Calculated properties

PbTiCl6 (R3) | PET-MAD-S 1.6+D3(BJ) (machine-learned potential) | formation energy from the elements -1.70 eV/atom
beta-SrSi2 (I41/amd) | DFT-PBE | formation energy from the elements -0.37 eV/atom [experiment: formation enthalpy = -120.9 kJ/mol (298 K, Knudsen effusion mass spectrometry and weight loss)]
PtPdCu2 (C2/m) | SevenNet-l3i5 (machine-learned potential) | formation energy from the elements -0.12 eV/atom
Si2N2O (Cmc2_1, no. 36) | PBE+D3 (remark: doubtful: it includes the strain energy of another functional's geometry) | formation energy from the elements -1.60 eV/atom [experiment: formation enthalpy = -887.5 kJ/mol (sinoite, 298.15 K)]
CdSiCTe (P3m1) | DFT-PBE (remark: doubtful: it includes the strain energy of another functional's geometry) | formation energy from the elements 0.66 eV/atom
cubic SnTe | LDA+SOC (remark: doubtful: it includes the strain energy of another functional's geometry) | formation energy from the elements -0.28 eV/atom [experiment: formation enthalpy = -60.7 kJ/mol (298 K)]
theta-Al2O3 | DFT (LDA) (remark: doubtful: it includes the strain energy of another functional's geometry) | formation energy from the elements -3.32 eV/atom [experiment: Al2O3 (phase not stated): formation enthalpy = -1676 kJ/mol (298.15 K)]
In6Sb2AsP3 (P31m, no. 157) | DFT-PBE | formation energy from the elements -0.15 eV/atom